| formula | space group | system | theory | remark | result | experiment |
|---|---|---|---|---|---|---|
| monoclinic Ga2Ag2STe3 | No. 5 | at p = 3 GPa | PET-MAD-S 1.6 (machine-learned potential) | without LO-TO splitting | ω_max(Γ) 334 cm-1 | - |
| cubic AlLaF6 | No. 225 | - | HSE06 | - | min. optical phonon freq. at Γ (imag. as negative) 14.50 cm-1 | - |
| tetragonal GeSi3 | No. 115 | +0.8% uniaxial deformation along [100] | PBEsol | - | ΔE vs. the undeformed cell 0.617 meV per atom; uniaxial stress σ (positive in tension) 1.196 GPa | - |
| InGa3P2Sb2 | P-4m2 | -3% biaxial strain in the (001) plane, other dimensions held | HSE06 | - | min. optical phonon freq. at Γ (imag. as negative) 48.09 cm-1 | - |
| Ti6Sn2O | P-3m1 | - | r²SCAN | - | a 5.914 angstrom; lattice constant c 4.765 angstrom; density 6.219 g cm⁻³; mean distance to the closest neighbouring atom 2.281 angstrom | - |
| TaNiCuAl | F-43m | - | HSE06 | - | DOS near E_F (about ±0.2 eV) 0.341 states/eV per atom; average Fermi velocity 6.266 10⁵ m/s; polycrystalline shear modulus in the Voigt-Reuss-Hill approximation 65.28 GPa; VRH Young's modulus 175.6 GPa; second-order elastic constant C11 236.2 GPa; second-order elastic constant C12 164.9 GPa | - |
| 2H-MoTe2 | No. 194 | -1% equibiaxial strain in (0001) | vdW-DF-cx | - | theoretical electronic band gap 0.8 eV | unstrained MoTe2 (2H, P63/mmc): band gap = 0.88 eV (300 K, infrared measurement at ambient conditions) |
| VRuCuZn | F-43m | - | r²SCAN | - | DOS near E_F (about ±0.2 eV) 0.758 states/eV per atom; average Fermi velocity 3.327 10⁵ m/s; spin polarisation near the Fermi level 17.50 %; largest on-site spin moment 1.179 μB | - |
| orthorhombic Al3InP3Sb | No. 25 | under biaxial strain of +3% in the (001) plane, other dimensions fixed | HSE06 | - | theoretical E_g^dir 1.562 eV; ΔE vs. the undeformed cell 21.28 meV per atom; avg. in-plane stress (+ = tension) 4.499 GPa | - |
| BeZnSe2 | P-4m2 | - | WC | doubtful: it includes the strain energy of another functional's geometry | enthalpy of mixing ΔH_mix from the F-43m end members ZnSe and BeSe 24.78 meV per atom | - |
| monoclinic ZrHf2S6 | No. 8 | - | DSH | - | theoretical electronic band gap 2.0 eV | - |
| trigonal CuSrO6I | No. 149 | -0.75% uniaxial deformation along [1-100] | r²SCAN | - | largest on-site spin moment 1.020 μB; ΔE vs. the undeformed cell 0.348 meV per atom; uniaxial stress σ (positive in tension) -1.090 GPa | - |
| cubic Cr4NbSc | No. 216 | - | MACE-MPA-0 (machine-learned potential) | without LO-TO splitting | ω_max(Γ) 263 cm-1 | - |
| RbKPdH2 | I4mm | - | PBEsol | - | θ_D from the mean sound velocity 191.2 K | - |
| tetragonal ZrNb2Mg2 | No. 139 | keeping the Mg2Hf2Zr lattice | PBEsol | - | DOS near E_F (about ±0.2 eV) 1.452 states/eV per atom | - |
| VWRhAg | Pmmm | - | MACE-MPA-0 (machine-learned potential) | doubtful: it relaxed to a cell whose proportions differ from the given one's by over 8% | volume 15 Å³/atom | - |
| cubic AlPtIrMn | No. 216 | - | r2SCAN+rVV10 | - | E_f -0.8 eV/atom | - |
| monoclinic NbSi3C3Sn | No. 6 | - | PBEsol | without LO-TO splitting | ω_max(Γ) 844 cm-1 | - |
| monoclinic Pd3AgTa2 | No. 6 | - | PBEsol | - | mean Pd–neighbor distance (10 nearest neighbors) 2.785 angstrom; mean Ag–neighbor distance (10 nearest neighbors) 2.793 angstrom | - |
| tetragonal GaNb2Hf2 | No. 139 | - | HISS | - | volume 19 Å³/atom | - |
| FrCsAt2 | P4/mmm | +1.6% biaxial strain in the (001) plane, other dimensions held | PET-MAD-S 1.6 (machine-learned potential) | - | ΔE vs. the undeformed cell 1.510 meV per atom; avg. in-plane stress (+ = tension) 0.256 GPa | - |
| InSb3STe3Se2 | Cm | - | rVV10 | - | electron band mass 0.20 mₑ | - |
| In3AlP3As | R3m | on the lattice of In3AlP3Sb | PBEsol | - | min. optical phonon freq. at Γ (imag. as negative) 64.06 cm-1 | - |
| Ga6P2As3Sb | P-4m2 | - | r2SCAN+D3(BJ)-ATM+SOC | - | volume 23 Å³/atom | - |